Within HSE06 hybrid DFT, SrGe2O5 [P-1] is found to have a ΔHf of -2.1 eV atom⁻¹. As measured, RhPSe (pyrite-type derivative) has a density of 7.26 g/cm³ (298 K, ordered, X-ray density). Within r2SCAN+rVV10, RhPSe [Pca21] is found to have a D_calc of 7.19 g/cm³, an energy above the lowest-energy combination of other phases of -136 meV atom⁻¹ and an E_coh per atom of 4.80 eV atom⁻¹. Within DFT (PBE), GdNiBi [F-43m] is found to have a computed bandgap of 0.3 eV. L12 TiCo3 [Pm-3m] (double counting: fixed, kelvin: 600) was studied in PBEsol+DMFT at 600 K with a fixed double counting, paramagnetic, where its charge gap of the paramagnetic DMFT solution equals 0.0 eV, its DMFT mass renormalization equals 1.6, its DMFT Sommerfeld coefficient Cel/T per formula unit equals 23.0 mJ/(mol K²), its largest persistent on-site moment along one axis in the paramagnetic DMFT solution equals 0.3 Bohr magnetons and its maximum root-mean-square z component of the instantaneous local moment in DMFT equals 1.48 Bohr magnetons. AgCu5I6 [P3m1] was studied in HSE06 hybrid DFT, where its computed bandgap equals 2.6 eV. Th3O4S2 [I4/mmm] was studied in HSE06 hybrid DFT, where its computed bandgap equals 2.5 eV. Measurements on LaFeO3 (Pnma) find a formation enthalpy of -1374 kJ/mol, or -2.848 eV/atom (298 K). orthorhombic lanthanum ferrite [Pnma] was studied in r2SCAN+U, where its ΔHf equals -2.8 eV atom⁻¹. lutetium tantalate (LuTaO4) [P2/c] was studied in HSE06 hybrid DFT, where its computed minimum direct band gap equals 5.72 eV. Within r2SCAN meta-GGA, NaCeO2 [I41/amd] is found to have a D_calc of 5.18 g/cm³, an energy above the lowest-energy combination of other phases of -25 meV atom⁻¹ and an E_coh per atom of 5.58 eV atom⁻¹. As measured, RbIO4 (I41/a) has a density of 3.918 g/cm³ (tetragonal, given as specific gravity). Within PBE0, rubidium periodate (RbIO4) [I41/a] is found to have a computed minimum direct band gap of 5.50 eV, a D_calc of 3.86 g/cm³ and an energy above the lowest-energy combination of other phases of 99 meV atom⁻¹. NaNiPd2O4 [P42/mmc] was studied in r2SCAN meta-GGA, where its volume per atom equals 11 Å^3/atom. Within r2SCAN meta-GGA, LuAu2Zn [Fm-3m] is found to have a ΔHf of -0.6 eV atom⁻¹. Within r2SCAN+rVV10, LiFeN [Pnma] is found to have a ΔHf of -0.4 eV atom⁻¹. Within HSEsol, RbPSe3 [P3121] is found to have a computed minimum direct band gap of 2.22 eV, a D_calc of 3.89 g/cm³ and an energy above the lowest-energy combination of other phases of -14 meV atom⁻¹. Na5InS4 [I222] was studied in r2SCAN meta-GGA, where its volume per atom equals 25 Å^3/atom. SrIrZn4 [Cmcm] (nonmagnetic calculation) was studied in r2SCAN meta-GGA, where its volume per atom equals 19 Å^3/atom.